## O5SbTa (C2/c)
r2SCAN+rVV10 results
volume: 12 Å³/atom

## NiPr2Sn6 (Cmmm)
r²SCAN results
volume: 26 Å³/atom

## ReTi3 (Fm-3m)
r²SCAN results
volume: 16 Å³/atom

## Te5O4F22 (I41/a)
r²SCAN results
volume: 15 Å³/atom
observed: volume = 15.81 Å³/atom (diffraction)

## Bi3SbTe2 (C2/c)
rev-vdW-DF2 results
volume: 33 Å³/atom

## Ca6ZnMnO8 (P4/mmm)
r2SCAN+U results
volume: 13 Å³/atom

## Mn2Ge (Fmmm)
r²SCAN results
volume: 14 Å³/atom

## AsCuFO4Ra (P212121)
r2SCAN+U results
volume: 14 Å³/atom

## LiNb2O5 (P-1), without spin polarization
HSE06 results
volume: 11 Å³/atom

## BiInS4 (P2/m)
vdW-DF3-opt2 results
volume: 25 Å³/atom

## tantalum monosulfide (P-6m2)
r²SCAN results
volume: 15 Å³/atom

## Li2O11V4 (C2/m)
r2SCAN+D4 results
volume: 11 Å³/atom

## AgIn5S8 (F-43m)
HSE06 results
volume: 23 Å³/atom

## InPb4Te5 (I4/mmm)
r²SCAN results
volume: 34 Å³/atom

## Ca3La2O14Sb3 (C2/m)
r²SCAN results
volume: 14 Å³/atom

## Ba2O8Sn3 (P21/m)
r2SCAN0 results
volume: 18 Å³/atom

## Bi2K4Zn (R-3m)
r2SCAN+rVV10 results
volume: 44 Å³/atom
observed: Bi2K4Zn (C2221): volume = 40.82 Å³/atom (293 K, diffraction)

## As2Pt6Sr (Pa-3)
PBEsol results
volume: 18 Å³/atom

## NiSSc2 (Cmcm)
r2SCAN+rVV10 results
volume: 17 Å³/atom

## Se4SnSrZn (Ama2)
r2SCAN+rVV10 results
volume: 28 Å³/atom

## K2N2Si (Ibam)
r²SCAN results
volume: 16 Å³/atom

## potassium metastannate (Cmc21), without spin polarization
r2SCAN+rVV10 results
volume: 17 Å³/atom
observed: K2SnO3 (Pnma): volume = 17.66 Å³/atom (diffraction)

## B2O6SnZn (R-3)
r2SCANh results
volume: 10 Å³/atom

## B1 zirconium(IV) carbide
r2SCAN+rVV10 results
volume: 13 Å³/atom
observed: volume = 12.98 Å³/atom (298 K, diffraction)